Computed values

- KScNb2O6 in #123: PBEsol average DOS within approximately ±0.2 eV of the Fermi level 0.475 states/eV per atom, Voigt–Reuss–Hill shear modulus 45.06 GPa, polycrystalline Young's modulus (Hill) 125.5 GPa, elastic constant C11 364.4 GPa, elastic constant C12 110.1 GPa, elastic constant C13 92.65 GPa
- sodium monogermanide in #227: PBE (remark: doubtful) average DOS within approximately ±0.2 eV of the Fermi level 0.354 states/eV per atom
- V2W3C2N3 in #6: LDA average DOS within approximately ±0.2 eV of the Fermi level 0.198 states/eV per atom
- NbSiC2 in #186, at 5 gigapascals: r²SCAN average DOS within approximately ±0.2 eV of the Fermi level 0.384 states/eV per atom
- Al4C2Ge in #160: LDA average DOS within approximately ±0.2 eV of the Fermi level 0.268 states/eV per atom
- fluorite-type Al2Cu in #225: LDA average DOS within approximately ±0.2 eV of the Fermi level 0.271 states/eV per atom, ⟨vF⟩ 11.58 10⁵ m/s
- Zr2VN3 in #164, at the lattice parameters of Zr2NbN3: MS2 average DOS within approximately ±0.2 eV of the Fermi level 0.591 states/eV per atom, spin polarization P close to the Fermi level 52.37 %, largest local spin magnetic moment μ_spin 1.924 Bohr magnetons
- diindium monoxide in #224: RPBE average DOS within approximately ±0.2 eV of the Fermi level 0.560 states/eV per atom
- Heusler Co2MnGa, uniaxial strain ε = +4.5% along [110]: r²SCAN average DOS within approximately ±0.2 eV of the Fermi level 0.659 states/eV per atom, ⟨vF⟩ 2.383 10⁵ m/s, spin polarization P close to the Fermi level 13.26 %, largest local spin magnetic moment μ_spin 3.031 Bohr magnetons; vs experimental value: unstrained Co2MnGa (L21, Fm-3m): ordered moment = 3 μB (for Mn)
- TaNbCN in Pmm2, +2% uniaxial strain along [010]: r²SCAN average DOS within approximately ±0.2 eV of the Fermi level 0.532 states/eV per atom, ⟨vF⟩ 3.711 10⁵ m/s, elastic strain energy 6.620 meV/atom, uniaxial stress (+ tensile, − compressive) 9.278 GPa
- TaNb2C3 in #71, shear strain of +3% between the [010] and [100] directions: r²SCAN average DOS within approximately ±0.2 eV of the Fermi level 0.320 states/eV per atom, elastic strain energy 5.563 meV/atom, τ 5.390 GPa
- LaGa2 in #191, at the lattice parameters of LaCu2: revPBE+D3(BJ) average DOS within approximately ±0.2 eV of the Fermi level 0.446 states/eV per atom, ⟨vF⟩ 5.420 10⁵ m/s
- orthorhombic nickel monogermanide in #62: LDA average DOS within approximately ±0.2 eV of the Fermi level 0.303 states/eV per atom
- NbMoO5 in Amm2, +2% biaxial strain in the (010) plane, other dimensions held: PBEsol average DOS within approximately ±0.2 eV of the Fermi level 0.278 states/eV per atom, spin polarization P close to the Fermi level 17.45 %, mean in-plane normal stress in the tension-positive convention 8.798 GPa
- ordered Hf0.5Zr0.5N in #187, (0001) plane strained biaxially by -1.2%: rSCAN average DOS within approximately ±0.2 eV of the Fermi level 0.259 states/eV per atom
- ordered TiGa0.5Al0.5 in #65: PBEsol average DOS within approximately ±0.2 eV of the Fermi level 0.844 states/eV per atom, ⟨vF⟩ 3.212 10⁵ m/s, Voigt–Reuss–Hill shear modulus 73.93 GPa, polycrystalline Young's modulus (Hill) 185.5 GPa, VRH Poisson's ratio 0.254, aggregate compressional wave velocity VP 6.583 km s⁻¹
- Ba2BiNbO6 in #123, at 4.5 gigapascals: WC average DOS within approximately ±0.2 eV of the Fermi level 0.128 states/eV per atom
- LaRu3Si2 in #191, (10-10) plane strained biaxially by +1%: PBE average DOS within approximately ±0.2 eV of the Fermi level 0.941 states/eV per atom
- D03 Fe3Ga: PBEsol average DOS within approximately ±0.2 eV of the Fermi level 0.832 states/eV per atom, ⟨vF⟩ 2.601 10⁵ m/s, spin polarization P close to the Fermi level -38.86 %, largest local spin magnetic moment μ_spin 2.378 Bohr magnetons; vs experimental value: ordered moment = 1.7 μB (for Fe)
- AuAg2Sn3 in Fmm2, -1% uniaxial strain along [100]: PBE average DOS within approximately ±0.2 eV of the Fermi level 0.345 states/eV per atom
- PtNi3 in #12: r²SCAN average DOS within approximately ±0.2 eV of the Fermi level 1.130 states/eV per atom, spin polarization P close to the Fermi level -74.68 %, largest local spin magnetic moment μ_spin 0.913 Bohr magnetons
- ordered PtGe0.5Si0.5 in #26, (001) plane strained biaxially by +0.75%: PBE average DOS within approximately ±0.2 eV of the Fermi level 0.255 states/eV per atom, elastic strain energy 1.122 meV/atom, mean in-plane normal stress in the tension-positive convention 1.683 GPa
- RuNi2Al6 in #164: PBE average DOS within approximately ±0.2 eV of the Fermi level 0.507 states/eV per atom
- Pb2CGe in Pmn21: LDA average DOS within approximately ±0.2 eV of the Fermi level 0.140 states/eV per atom